First-principles data

According to PBEsol+D3(BJ), Al2Mg3P4 (#15) (remark: doubtful: it includes the strain energy of another functional's geometry) has a formation energy of -0.55 eV per atom. At the BEEF-vdW level, Sc4AuAg2Al (R-3m) (on the lattice of Sc4AuAg2In) shows a theoretical band gap of 0.00 eV. At the HSE06 level, InCd2AuSe4 (#8) (remark: doubtful: it includes the strain energy of another functional's geometry) shows a formation energy of -0.56 eV per atom. At the PBEsol level, Cd2PdK2Cl8 (#12) shows a mean distance from the Cd site to its 2 nearest neighbours of 2.455 Å. At the PBEsol+DMFT level, ZnRuBa2O6 (#225) (remark: not the ground state) shows a largest lasting moment of a d shell in the paramagnet of 1.357 μB, a largest instantaneous moment of a d shell of 2.066 μB and a mass enhancement of the quasiparticles of 2.040. According to r²SCAN, CdSrCs2Sb2 (#115) has a hole mass (harmonic mean over directions) of 0.741 m_e. According to HLE16, LiLa2RuO6 (C2/m) (-1.2% biaxial strain in the (001) plane) has a largest spin moment on one atom of 2.055 μB. Measurements on unstrained LiLa2RuO6 (P21/c) find an ordered moment of 2.2 μB (powder, for Ru, neutron diffraction). According to r²SCAN, In2GaSbAs4 (I-42m) has a formation energy of -0.15 eV per atom. At the LDA level, NbTi (#59) shows a theoretical band gap of 0.00 eV. At the PBEsol+SOC level, MnPdRhFe (#119) shows a density of states within about 0.2 eV of the Fermi level of 0.774 states/eV per atom, a largest spin moment on one atom of 3.302 μB and a largest orbital moment on one atom, in size of 0.079 μB. According to PET-MAD-S 1.6+D3(BJ) (machine-learned potential), PbRbAs (#186) has a formation energy of -0.48 eV per atom. At the MACE-MPA-0 (machine-learned potential) level, Pd3Rh2Fe2 (#160) (remark: without LO-TO splitting) shows a highest zone-center phonon of 260 cm⁻¹. At the vdW-DF level, WLuO4 (#15) shows a density of states within about 0.4 eV of the Fermi level of 0.482 states/eV per atom. At the PET-MAD-S 1.6+D3(BJ) (machine-learned potential) level, ordered Ga0.75Al0.25Se0.75S0.25 (#156) ((0001) plane strained biaxially by -0.75%) shows an energy relative to the unstrained cell of 1.090 meV/atom and a mean in-plane stress, positive in tension of -1.001 GPa. According to PBEsol, ZnMn3C2 (#194) (FM) has a transverse speed of sound in a polycrystal of 3.778 km/s and an elastic Debye temperature of 583.3 K. At the HSE06 level, TeO2 (#46) shows a lattice constant a of 6.874 Å, a lattice constant b of 13.16 Å, a lattice constant c of 4.547 Å, a density of 5.153 g/cm³ and a mean distance to the nearest neighbour of 1.868 Å. As measured, TeO2 (tetragonal, P41212) has a density of 5.99 g/cm³ (298 K, X-ray density). According to PBEsol, LiGaGeSe4 (I-4) has an elastic constant C33 of 47.35 GPa, an elastic constant C44 of 26.96 GPa, a Poisson's ratio (Hill average) of 0.259, a longitudinal speed of sound in a polycrystal of 3.304 km/s, a transverse speed of sound in a polycrystal of 1.885 km/s and an elastic Debye temperature of 215.6 K. At the HSE06 level, NiV (#123) shows a density of states within about 0.2 eV of the Fermi level of 0.528 states/eV per atom and a mean Fermi velocity of 6.094 10⁵ m/s. According to PBEsol, CrZr3Si4C8 (#1) has a density of 4.620 g/cm³, a mean distance to the nearest neighbour of 1.927 Å, a lattice constant a of 5.892 Å, a lattice constant b of 5.924 Å, a lattice constant c of 6.537 Å and a mean distance from the Cr site to its 5 nearest neighbours of 2.103 Å. According to HSE06, In2YKCl6 (#146) (shear strain of +3% between the [1-100] and [0001] directions) has a theoretical band gap of 4.68 eV. According to rev-vdW-DF2, sudovikovite (PtSe2) ((0001) plane strained biaxially by +1.5%) (remark: without LO-TO splitting) has a highest zone-center phonon of 209 cm⁻¹. At the PET-OMAD-S (machine-learned potential) level, Sn5Ge6C (P3m1) shows a bulk modulus of 53 GPa. According to PBEsol, spinel Ti2MgO4 has a density of states within about 0.4 eV of the Fermi level of 0.569 states/eV per atom, a spin polarisation near the Fermi level of 6.75 % and a largest spin moment on one atom of 0.114 μB. According to MS-B86bl, Rh3Pu (#221) ((110) plane strained biaxially by +3%) has a volume of 15.8 Å³ per atom. In experiments on unstrained Rh3Pu (Pm-3m), the volume is 16.11 Å³/atom (diffraction).